| formula | symmetry | system | theory | remark | work function [eV] | experiment |
|---|---|---|---|---|---|---|
| MnZnS$_{2}$ | - | (110) slab, ~7 Å slab cut parallel to {100} of the cubic parent structure, with Mg occupying the outermost Mn sites | GGA-PBE | doubtful | 4.17 | - |
| monoclinic Ru$_{2}$Rh (001) | C2/m | 6.1 Å thick | GGA-PBEsol | - | 5.02 | - |
| tetragonal IrCoNiSi$_{6}$ (100) | I4mm | 3.9 Å thick | revPBE | - | 4.33 | - |
| dicalcium cuprate | - | (001) slab, roughly 12 Å in thickness, outermost Ca sites occupied by Sr | GGA-PBEsol | - | 2.08 | - |
| orthorhombic TaWMoSi$_{6}$ (100) | Fmm2 | 9.1 Å thick | GGA-PBEsol | - | 4.30 | - |
| orthorhombic Ta$_{2}$MoSi$_{6}$ (001) | C222 | 13.1 Å thick | r²SCAN+rVV10 | - | 3.97 | - |
| GeSe2 | - | Al substituting for Ge in a sheet, 25% Al | r²SCAN | - | 5.50 | - |
| 2H-tantalum disulfide | - | freestanding sheet, 1-layer-thick film | MS2 | - | 6.06 | TaS2 (P63/mmc): work function 5.6 eV |
| Ag$_{2}$InSn | - | (010) slab, around 10 Å in thickness, indices relative to the ordered structure's axes, outermost In exchanged for Au | r²SCAN | - | 4.41 | - |
| rock-salt TiN | Fm-3m | (001) surface, 18.8 Å film | DFT-LDA | - | 3.25 | TiN (Fm-3m): work function 3.74 eV (approximate value) |
| α-titanium (11$\bar{2}$0) | - | 10.3 Å thick | GGA-PBEsol | - | 3.26 | Ti (P63/mmc): work function 4.14 eV (mean of literature values, contact potential) |
| PdAsSe | P213 | (110) surface, 12.9 Å film | WC | - | 5.11 | - |
| CoCuAl | - | (100) slab, roughly 7 Å in thickness, outermost Al sites occupied by In | GGA-PBE | - | 4.26 | - |
| cerium trialuminide | - | (111) slab, roughly 10 Å in thickness, outermost Ce sites occupied by Mg | GGA-PBEsol | - | 4.09 | - |
| rock-salt hafnium nitride (001) | Fm$\bar{3}$m | 6.7 Å thick | GGA-PBEsol | - | 2.33 | HfN (Fm-3m): work function 3.7 eV |
| orthorhombic TaNbAsP (010) | Imm2 | 6.8 Å thick | optB88-vdW | - | 4.58 | - |
| monoclinic Si$_{2}$CGe (010) | Cm | 5.1 Å thick | GGA-PBEsol | - | 5.12 | - |
| orthorhombic W$_{5}$Mo$_{2}$ (100) | Fmmm | 4.8 Å thick | GGA-PBE | - | 4.17 | - |
| triclinic In$_{3}$GaTe$_{4}$ (010) | P$\bar{1}$ | 20.9 Å thick | rev-vdW-DF2 | - | 4.23 | - |
| NbWS4 | Cm | sheet, 2 layers | GGA-PBE | - | 5.93 | - |
| fluorite-type cobalt disilicide (111) | Fm$\bar{3}$m | 9.2 Å thick | GGA-PBEsol | - | 5.22 | CoSi2 (Fm-3m): work function 4.77 eV (photoemission in ultrahigh vacuum) |
| TiW$_{3}$Te$_{6}$S$_{2}$ | - | freestanding sheet | WC | doubtful | 4.76 | - |
| B27 titanium monosilicide (010) | - | 7.2 Å thick | GGA-PBEsol | - | 4.01 | - |
| LaNiZn | P-62m | (10-10) surface, 18.9 Å film | DFT-LDA | - | 2.99 | - |
| graphite (carbon) | P6$_{3}$/mmc | freestanding sheet, 4 monolayers | LAK | doubtful | 4.31 | C (graphene, P63/mmc): work function 4.5 eV (monolayer, UPS) |
| WTe2 | - | sheet | GGA-PBEsol | - | 4.43 | - |
| rhombohedral CoAl$_{4}$ (10$\bar{1}$1) | R$\bar{3}$m | 7.3 Å thick | PW91 | - | 4.07 | - |
| LiAl$_{3}$ | - | (100) slab, film thickness ~10 Å | GGA-PBE | - | 4.04 | - |
| cubic PbGe (110) | F$\bar{4}$3m | 11.4 Å thick | GGA-PBE | - | 4.31 | - |
| Mo$_{2}$SiGe | - | (100) slab, roughly 10 Å in thickness, outermost Mo sites occupied by V | GGA-PBE | - | 4.14 | - |
| MnAlGe | - | (100) film, about 8 Å thick | r²SCAN | - | 4.67 | - |
| TiNbB2 | Amm2 | (010) surface, 4.9 Å film | r²SCAN+rVV10+SOC | - | 4.04 | - |